Simulation summary

crystal	space group	case	experimental value	theory	result
monoclinic Zn7MgO8	Pm	-0.5% uniaxial strain parallel to [001]	-	rigid-ion Morse (force field)	energy relative to the unstrained cell 0.093 meV/atom; uniaxial stress, positive in tension -0.512 GPa
NbWTe4	-	sheet	-	MACE-MPA-0 (machine-learned potential)	mean in-plane Young's modulus of the sheet 64.16 N/m
trigonal CoFeO2	P3m1	-	-	GGA-PBEsol	density of states within about 0.4 eV of the Fermi level 0.969 states/eV per atom; spin polarisation near the Fermi level -78.74 %; largest spin moment on one atom 3.485 μB
monoclinic Ta3HfSi2Ge2	Pm	P = 3 GPa	-	GGA-PBEsol	volume 15.8 Å³ per atom
trigonal Nb2MgPbSr2O9	P-3m1	P = 15 GPa	-	HSE06@PBE	calculated band gap 4.63 eV
cubic AlInO3	Pm-3m	-	-	GGA-PBE	shear modulus (Hill average) 81.54 GPa; Young's modulus (Hill average) 212.4 GPa; elastic constant C11 265.6 GPa; elastic constant C12 136.1 GPa; elastic constant C44 95.11 GPa; Poisson's ratio (Hill average) 0.302
monoclinic Mo3WSe3Te5	Pm	(001)-plane biaxial strain: -1.5%	-	LDA	density of states within about 0.4 eV of the Fermi level 0.315 states/eV per atom
tetragonal ScLaO3	I4/mcm	-	ScLaO3 (Pnma): band gap 6.0 eV (onset of optical conductivity)	BLYP	calculated smallest direct gap 3.459 eV
monoclinic Sb4S3Te3	C2/m	-	-	PBE+D3(BJ)	shortest distance from Sb to its first shell of neighbours 2.598 Å; longest distance from Sb to its first shell of neighbours 3.059 Å
WO2	-	2D form	-	r²SCAN+SOC	mean in-plane Young's modulus of the sheet 251.0 N/m
monoclinic PtSnSe4	P2/m	(100)-plane biaxial strain: +0.5%	-	r²SCAN+D3(BJ)	calculated smallest direct gap 0.802 eV
orthorhombic Re3V	Cmmm	-	-	GGA-PBEsol	density 17.80 g/cm³; mean distance to the nearest neighbour 2.587 Å; lattice constant a 3.021 Å; lattice constant b 4.380 Å; lattice constant c 8.595 Å; mean distance from the Re site to its first shell of neighbours 2.787 Å